monoclinic Zr₃GeO₈ (C2/m) (using the Sn₃GeO₈ cell parameters) was studied in DFT-PBEsol, where its theoretical min. direct gap equals 2.401 eV.
Within CHGNet 0.3.0+D3(BJ) (machine-learned potential), trigonal lanthanum yttrium oxide (P3m1) is found to have an average volume per atom of 15.0 Å³/atom.
Within DFT-PBE, rhombohedral Mg₂GeSiO₆ (R3) (remark: doubtful: it includes the strain energy of another functional's geometry) is found to have a formation energy of -2.37 eV atom⁻¹.
Within DFT-PBEsol, orthorhombic CdZn₂O₃ (Imm2) (+3% biaxial strain parallel to (001), zero out-of-plane strain) (remark: doubtful) is found to have a total energy per atom referenced to zero strain of 17.96 meV atom⁻¹.
monoclinic HfSi₅N₈ (Pm) was studied in MACE-MPA-0 (machine-learned potential), where its lowest optical-branch frequency at the BZ center (negative for an imaginary mode) equals 74.33 cm-1.
tetragonal GeGa₂S₄ (I-4m2) was studied in MACE-MPA-0 (machine-learned potential), where its average volume per atom equals 20.0 Å³/atom.
Ca3MnReSe7 (I4mm) was studied in DFT-PBEsol, where its formation energy equals -0.82 eV atom⁻¹.
B1 lithium chloride (+4.5% biaxial strain parallel to (110)) was studied in B3LYP+D3(BJ), where its theoretical VBM–CBM gap equals 7.76 eV. Measurements on unstrained LiCl (Fm-3m) find a band gap of 9.4 eV.